Computed values

Compound & Space group & System & Theory & Remark & Result & measured \\
\hline
cubic perovskite TiPbO$_3$ & - & at 5 gigapascals & PBEsol & - & unit cell dimension a 3.886 angstrom; volumetric mass density 8.576 g/cc; average nearest-neighbor distance 2.104 angstrom; shortest Pb nearest-neighbour distance 2.748 angstrom; distance from Pb to its farthest first-shell neighbor 2.748 angstrom; volume change -2.436 % & TiPbO3 (P4mm) at ambient pressure: density 7.9 g/cm³ (single crystal); TiPbO3 (cubic, Pm-3m) at ambient pressure: a = 3.97 Å \\
Pd$_2$CaAs$_2$ & I4/mmm, No. 139 & (001)-plane biaxial strain: -3% & r²SCAN & - & unit cell dimension a 4.176 angstrom; length of lattice vector c 10.58 angstrom; volumetric mass density 7.251 g/cc; average nearest-neighbor distance 2.632 angstrom; shortest Ca nearest-neighbour distance 3.198 angstrom; distance from Ca to its farthest first-shell neighbor 3.370 angstrom & unstrained Pd2CaAs2 (ThCr2Si2-type, collapsed tetragonal, I4/mmm): a = 4.282, c = 10.088 Å (powder XRD) \\
MoW & Cmmm, No. 65 & - & LDA & - & average volume per atom 15.3 Å³/atom & - \\
AlGaAsSb & Cm, No. 8 & - & r²SCAN & - & average electron effective mass 0.10 m0 & - \\
NiFe$_5$ & Cmmm, No. 65 & - & PBEsol & - & net magnetic moment μ 1.92 μ_B/atom & - \\
Ga$_2$AlLuO$_6$ & Cm, No. 8 & - & MACE-MPA-0 (machine-learned potential) & doubtful; without LO-TO splitting & highest-frequency Γ mode without LO–TO splitting 736 cm⁻¹ & - \\
Mn$_3$CoTe$_4$ & P$\bar{3}$m1, No. 164 & - & PBEsol & not the ground state & net magnetic moment μ 1.34 μ_B/atom & - \\
Ir$_3$LaGe$_2$ & P6/mmm, No. 191 & - & PET-MAD-S 1.6 (machine-learned potential) & - & average volume per atom 17.8 Å³/atom & - \\
Zr$_2$SnN$_4$ & Imma, No. 74 & - & GLLB-SC & - & average electron effective mass 0.35 m0 & - \\
GeTiO$_4$ & P2$_1$/c, No. 14 & - & PBE & - & average nearest-neighbor distance at the 6-coordinate Ti site 1.973 angstrom & - \\
Al$_2$LuYO$_6$ & I$\bar{4}$2m, No. 121 & - & LDA & - & heat of formation -3.65 eV/atom & - \\
ZnHg$_2$MgSe$_4$ & P$\bar{4}$m2, No. 115 & - & SevenNet-l3i5 (machine-learned potential) & - & energy relative to the Pmm2 ordering 6.418 meV per atom & - \\
SnPb$_6$S$_7$ & R$\bar{3}$, No. 148 & [11$\bar{2}$0] axis strained uniaxially by -3% & WC & - & computed energy band gap 0.00 eV & - \\
Al$_2$YLaO$_6$ & P4/mmm, No. 123 & strained +0.75% in shear between [110] and [001] & r²SCAN & - & hole conductivity effective mass (directional harmonic mean) 0.833 m0; E$_{strained}$ − E$_{unstrained}$ 0.304 meV per atom; shear stress σ$_s$ 1.227 GPa & - \\
pyrochlore Ti$_2$Lu$_2$O$_7$ & Fd$\bar{3}$m, No. 227 & - & PBEsol & - & volumetric mass density 7.468 g/cc; average nearest-neighbor distance 2.004 angstrom; unit cell dimension a 9.973 angstrom; average nearest-neighbor distance at the 8-coordinate Lu site 2.361 angstrom & density 7290 kg/m³, or 7.29 g/cm³, a = 10.011 Å \\
Mg$_3$Au & P6$_3$/mmc, No. 194 & in the AuHg$_3$ lattice & r2SCAN+D4 & doubtful & density of states N(E) averaged over approximately E$_F$ ± 0.2 eV 0.384 states/eV per atom & - \\
BN & P-6m2 & +3% biaxial strain in the (0001) plane, other dimensions held & LDA & - & E$_{strained}$ − E$_{unstrained}$ 51.26 meV per atom; average of the two in-plane principal stresses (tension taken as positive) 30.07 GPa & - \\
SnSi$_2$ & Imma, No. 74 & in the GeSi$_2$ lattice & LDA & doubtful & density of states N(E) averaged over approximately E$_F$ ± 0.2 eV 0.111 states/eV per atom & - \\
Li3Na & Fm-3m & - & MACE-MPA-0 (machine-learned potential) & - & G$_{Hill}$ 4.46 GPa; Hill-averaged Young's modulus 11.73 GPa; C$_{11}$ 12.31 GPa; C$_{12}$ 9.62 GPa; C$_{44}$ 9.36 GPa; Voigt-Reuss-Hill Poisson ratio ν$_{VRH}$ 0.314 & - \\
zinc-blende GaSb & F$\bar{4}$3m, No. 216 & in the GaBi lattice & PBE & - & v$_t$ (polycrystal) 2.294 km/s; Debye temperature from elastic wave velocities 231.1 K & unstrained GaSb (F-43m): transverse speed of sound 2.52 km/s, Debye temperature 265 K \\
GaCuCl$_4$ & C2/m, No. 12 & - & PBE+D3(BJ) & - & heat of formation -0.88 eV/atom & - \\
Sb$_2$SeTe$_2$ & R3m, No. 160 & (0001)-plane biaxial strain: +1.6% & PBE+D3(BJ) & - & average volume per atom 30.0 Å³/atom & unstrained Sb2SeTe2 (R-3m): volume 30.32 Å³/atom (302 K, diffraction) \\
cubic PbCsBr$_3$ & - & at 0.5 gigapascals & PBE+D3 & - & average volume per atom 41.2 Å³/atom & PbCsBr3 (Pm-3m) at ambient pressure: volume 40.45 Å³/atom (diffraction) \\
ZnCa$_2$Ge$_3$H$_2$ & Pm, No. 6 & +1.6% biaxial strain in (100), no Poisson relaxation & PBE & - & average nearest-neighbor distance 2.091 angstrom; shortest Zn nearest-neighbour distance 1.754 angstrom; distance from Zn to its farthest first-shell neighbor 1.754 angstrom & - \\
SnSi$_4$C$_5$ & P3m1, No. 156 & +1.5% biaxial strain in (11$\bar{2}$0), no Poisson relaxation & MACE-MPA-0+D3(BJ) (machine-learned potential) & - & E$_{strained}$ − E$_{unstrained}$ 7.667 meV per atom; average of the two in-plane principal stresses (tension taken as positive) 6.970 GPa & - \\
YLuSbBi & R3m, No. 160 & - & PBE & - & density of states N(E) averaged over approximately E$_F$ ± 0.2 eV 0.153 states/eV per atom; avg. Fermi velocity v$_F$ 6.999 10⁵ m/s & - \\
Pt4Ni4GeSi7 & Pm & -3.6% biaxial strain in the (001) plane & PBEsol & - & density of states N(E) averaged over approximately E$_F$ ± 0.4 eV 0.305 states/eV per atom; E$_{strained}$ − E$_{unstrained}$ 39.67 meV per atom; average of the two in-plane principal stresses (tension taken as positive) -13.32 GPa & - \\
TiV2NbO8 & Pm & -1% biaxial strain in the (010) plane & PBEsol & - & density of states N(E) averaged over approximately E$_F$ ± 0.4 eV 0.374 states/eV per atom; DOS spin polarization near E$_F$ 73.13 %; largest local spin magnetic moment μ$_{spin}$ 1.202 μB; E$_{strained}$ − E$_{unstrained}$ 2.526 meV per atom; average of the two in-plane principal stresses (tension taken as positive) -2.172 GPa & - \\
Co$_4$Fe$_3$Mn & Cm, No. 8 & (001)-plane biaxial strain: +0.8% & PBEsol & - & DOS spin polarization near E$_F$ -30.83 %; largest local spin magnetic moment μ$_{spin}$ 2.630 μB; E$_{strained}$ − E$_{unstrained}$ 1.470 meV per atom; average of the two in-plane principal stresses (tension taken as positive) 2.877 GPa & - \\
PtRu & P4/mmm, No. 123 & in the FeRu lattice & PBE & - & frequency of the lowest Γ-point optical mode (negative values denote imaginary frequencies) 241.3 cm⁻¹ & - \\
CrCs$_2$Cl$_4$ & I4/mmm, No. 139 & (001)-plane biaxial strain: +2% & SCAN & - & net magnetic moment μ 0.57 μ_B/atom & - \\
SnHfS$_4$ & I$\bar{4}$, No. 82 & - & MACE-MPA-0 (machine-learned potential) & - & average volume per atom 32.2 Å³/atom & - \\